Na2Ni(PO4)F (P21/c): calculated and measured properties

Volume
- calculated, r²SCAN+U: 11.42 Å³/atom
- lab: 11.46 Å³/atom (293 K, diffraction)